Relaxed structures from a DFT study of Li on Ba's site in BaTiO3 (P4mm)

They can include metastable forms and reference structures, such as a clean host or a free molecule. Learned potentials proposed many of the starting structures, and made any amorphous part.

A periodic cell (Ba11LiO36Ti12, net moment 1 μB), relaxed in HSE06 with forces of up to 0.11 eV/Å left:
60
Lattice="-3.972 -7.944 -4.1134 3.972 -7.944 4.1134 -7.944 3.972 4.1134" pbc="T T T"
Ti -5.918 -6.019 -2.21
O -1.96 -11.923 -2.005
O -3.954 -9.956 -1.962
O -5.973 -7.931 -1.974
O -1.96 -7.943 -1.965
O -7.955 -5.947 -1.995
O -3.955 -5.926 -1.967
O -1.958 -3.964 -2.007
Ba -7.957 -3.981 -0.054
Ba -4.001 -7.948 -0.027
Ba -3.999 -3.977 -0.011
O -9.938 -5.951 0.135
O -1.978 -5.969 0.149
O -2.006 -2.023 0.138
O -2.006 -13.862 0.152
O -5.971 -9.934 0.184
O -1.984 -9.922 0.159
O -5.96 -5.968 0.168
O -5.954 -1.979 0.152
Ti -2.017 -9.948 1.947
Ti -2.044 -5.973 1.94
Ti -10.036 -5.877 1.897
Ti -10.01 -2.067 1.901
Ti -1.99 -1.959 1.893
Ti -5.984 -9.946 1.969
Ti -6.043 -5.967 1.96
Ti -6.012 -1.994 1.951
O -1.956 -11.88 2.132
O -3.967 -9.932 2.123
O 0.064 -9.877 2.117
O -5.996 -7.973 2.136
O -1.974 -7.941 2.136
O 2.007 -7.944 2.148
O -7.923 -5.95 2.113
O -3.938 -5.974 2.115
O 0.078 -6.02 2.123
O -5.946 -3.968 2.127
O -1.95 -3.989 2.121
O -7.918 -1.995 2.11
O -3.945 -1.972 2.11
O -5.997 0.037 2.122
O -5.971 -11.912 2.153
Ba -3.967 -3.965 4.009
Ba -7.967 -7.969 4.076
Ba -3.97 -7.954 4.065
Ba 0.004 -7.947 4.111
Ba -7.959 -3.971 4.075
Ba -0.018 -3.971 4.089
Ba -7.968 0.025 4.067
Ba -3.981 0.01 4.051
O -5.948 -5.974 4.246
O -5.943 -1.967 4.249
O -5.956 -9.936 4.254
O -1.99 -5.944 4.274
Ti -5.962 -6.071 6.057
Ti -1.968 -5.948 6.071
Ti -5.97 -1.872 6.057
O -4.011 -5.817 6.264
O -4.001 -2.123 6.278
Li -3.759 -3.981 7.209

A periodic cell (Ba11LiO36Ti12, charge +1), relaxed in DD-RSH-CAM with forces of up to 0.11 eV/Å left:
60
Lattice="-3.972 -7.944 -4.1134 3.972 -7.944 4.1134 -7.944 3.972 4.1134" pbc="T T T"
Ti -5.923 -5.964 -2.227
O -3.941 -9.949 -1.962
O -5.967 -7.913 -1.999
O -1.968 -7.917 -1.994
O -7.95 -5.937 -1.967
O -3.942 -5.908 -2.021
Ba -3.996 -7.913 -0.064
Ba -0.015 -11.885 -0.01
Ba -7.892 -3.99 -0.021
Ba -4.001 -3.962 -0.021
O -9.977 -5.907 0.135
O -2.017 -5.949 0.133
O -1.994 -1.985 0.101
O -2.098 -13.781 0.16
O -1.951 -9.896 0.162
O -5.942 -5.973 0.203
O -5.934 -1.953 0.16
O -6.023 -9.919 0.301
Ti -1.857 -9.885 1.939
Ti -10.027 -5.854 1.894
Ti -2.069 -5.918 1.913
Ti 1.767 -5.8 1.937
Ti -10.016 -2.062 1.854
Ti -5.991 -1.945 1.94
Ti -1.999 -1.92 1.853
Ti -6.024 -5.921 1.981
O -1.942 -11.862 2.136
Ti -5.698 -9.918 2.061
O -3.926 -9.908 2.124
O 0.056 -9.853 2.105
O -9.85 -7.958 2.108
O -1.965 -7.935 2.123
O -3.95 -5.978 2.129
O -7.917 -5.924 2.109
O -0.039 -5.92 2.097
O -5.939 -3.964 2.123
O -1.992 -3.957 2.086
O -7.922 -1.975 2.074
O -3.929 -1.946 2.096
O -5.959 0.036 2.115
O -5.956 -11.887 2.192
O -6.034 -8.016 2.199
O 2.026 -7.83 2.158
Ba -7.951 -3.936 4.037
Ba -3.948 -3.942 4.035
Ba -7.982 0.039 4.027
Ba -3.946 0.036 4.047
Ba -3.919 -7.907 4.09
Ba 0.012 -7.915 4.1
Ba -0.03 -3.916 4.087
O -5.989 -9.936 4.187
O -5.939 -5.94 4.273
O -1.968 -5.918 4.293
O -5.965 -1.926 4.265
Ti -5.886 -6.073 6.064
Ti -1.923 -5.93 6.07
O -5.938 -7.91 6.183
O -3.987 -5.895 6.254
O -4.719 -3.078 6.463
Li -3.568 -4.306 7.442

A periodic cell (Ba11LiO36Ti12, charge -1), relaxed in DD-RSH-CAM with forces of up to 0.12 eV/Å left:
60
Lattice="-3.972 -7.944 -4.1134 3.972 -7.944 4.1134 -7.944 3.972 4.1134" pbc="T T T"
Ti -5.939 -6.013 -2.203
O -1.971 -11.93 -1.988
O -3.959 -9.959 -1.961
O -5.982 -7.936 -1.959
O -1.952 -7.947 -1.958
O -7.94 -5.948 -1.989
O -3.957 -5.927 -1.958
O -1.968 -3.956 -1.993
Ba -3.989 -7.955 -0.032
Ba -7.975 -3.981 -0.042
Ba -3.978 -3.968 -0.031
O -9.909 -5.983 0.15
O -1.999 -2.004 0.139
O -2.011 -13.877 0.155
O -5.957 -9.93 0.2
O -1.988 -9.923 0.183
O -5.954 -5.967 0.179
O -1.982 -5.968 0.169
O -5.956 -1.981 0.154
Ti -2.009 -5.97 1.948
Ti -10.009 -5.915 1.907
Ti -10.004 -2.035 1.909
Ti -5.994 -1.982 1.941
Ti -1.971 -1.951 1.893
Ti -2.004 -9.954 1.963
Ti -5.993 -9.942 1.982
Ti -6.008 -5.963 1.956
O -5.998 -11.921 2.145
O -1.969 -11.897 2.132
O -7.931 -9.976 2.14
O -3.965 -9.942 2.144
O 0.023 -9.91 2.128
O -5.966 -7.948 2.149
O -1.981 -7.936 2.14
O 2.046 -7.942 2.136
O -7.914 -5.951 2.124
O -3.944 -5.961 2.128
O 0.03 -5.977 2.129
O -5.943 -3.971 2.123
O -1.966 -3.973 2.116
O -7.909 -1.994 2.116
O -3.95 -1.976 2.11
O -5.967 0.005 2.13
Ba -3.967 -3.954 3.997
Ba -7.965 -7.961 4.078
Ba -3.98 -7.939 4.089
Ba 0.02 -7.943 4.076
Ba -7.948 -3.972 4.084
Ba -0.005 -3.97 4.082
Ba -7.96 0.014 4.066
Ba -3.984 -0.007 4.08
O -5.937 -9.909 4.266
O -5.948 -5.946 4.279
O -1.983 -5.946 4.289
O -5.946 -1.992 4.278
Ti -5.962 -5.957 6.075
Ti -2.004 -5.945 6.081
Ti -5.969 -1.99 6.074
O -3.958 -5.914 6.241
Li -3.989 -3.978 7.029

A periodic cell (Ba11LiO36Ti12, net moment 1 μB), relaxed in DD-RSH-CAM with forces of up to 0.14 eV/Å left:
60
Lattice="-3.972 -7.944 -4.1134 3.972 -7.944 4.1134 -7.944 3.972 4.1134" pbc="T T T"
Ti -5.924 -6.021 -2.216
O -1.96 -11.916 -2.009
O -3.952 -9.956 -1.968
O -5.979 -7.929 -1.977
O -1.961 -7.944 -1.966
O -7.963 -5.953 -1.995
O -3.96 -5.927 -1.972
O -1.963 -3.973 -2.015
Ba -7.955 -3.982 -0.062
Ba -4.007 -7.95 -0.024
Ba -4.004 -3.977 -0.01
O -9.934 -5.956 0.141
O -2.011 -2.025 0.135
O -2.013 -13.86 0.155
O -5.971 -9.933 0.197
O -1.986 -9.921 0.172
O -5.958 -5.97 0.184
O -1.979 -5.97 0.157
O -5.955 -1.979 0.167
Ti -2.038 -5.974 1.938
Ti -10.039 -5.872 1.892
Ti -10.017 -2.073 1.895
Ti -1.992 -1.956 1.881
Ti -5.988 -9.945 1.972
Ti -2.015 -9.946 1.951
Ti -6.042 -5.967 1.967
Ti -6.016 -1.997 1.956
O -5.965 -11.913 2.147
O -1.957 -11.878 2.128
O -3.963 -9.932 2.125
O 0.07 -9.885 2.118
O -5.995 -7.972 2.141
O -1.971 -7.939 2.138
O 1.996 -7.943 2.148
O -3.925 -5.973 2.116
O 0.09 -6.008 2.123
O -7.916 -5.946 2.114
O -5.946 -3.968 2.127
O -1.954 -3.986 2.119
O -7.918 -1.998 2.108
O -3.941 -1.968 2.11
O -5.993 0.035 2.122
Ba -3.972 -3.963 4.002
Ba -7.974 -7.967 4.07
Ba -3.964 -7.956 4.06
Ba -0.007 -7.947 4.112
Ba -7.955 -3.971 4.076
Ba -0.02 -3.969 4.092
Ba -7.976 0.025 4.059
Ba -3.972 0.012 4.052
O -5.953 -9.932 4.258
O -5.945 -5.985 4.255
O -1.99 -5.945 4.283
O -5.939 -1.955 4.259
Ti -5.962 -6.093 6.054
Ti -1.977 -5.949 6.071
Ti -5.969 -1.85 6.056
O -4.017 -5.818 6.261
O -4.002 -2.127 6.276
Li -3.722 -3.987 7.177
